First-principles data

| crystal | symmetry | case | method | remark | volume [Å3/atom] | lab value |
|---|---|---|---|---|---|---|
| ScBiFe2O6 | R3 | FM spin arrangement | DFT-PBEsol | doubtful | 10.9 | - |
| GaAl2N3 | P3m1 | - | DFT-PBEsol | - | 10.8 | - |
| Ba2SrCaP2O | Cmcm | - | hybrid DFT (HSE06) | - | 27.0 | - |
| V2S3 | R-3c | - | DFT (r2SCAN) | - | 15.6 | - |
| PdPt3In4 | Im-3m | [110] axis strained uniaxially by +1.5% | hybrid DFT (HSE06) | - | 17.6 | - |
| MoF6 | P-31m | under an applied pressure of 0.5 GPa | rev-vdW-DF2 | - | 14.2 | MoF6 (Pnma) at ambient pressure: volume = 14.16 Å³/atom (diffraction) |
| LiTaO3 | Fd-3m | - | DFT-PBEsol | - | 13.7 | LiTaO3 (R3c): volume = 10.56 Å³/atom (diffraction) |
| stannite Cu2CdSnS4 | - | [100] axis strained uniaxially by -0.5% | MS0 | - | 21.3 | - |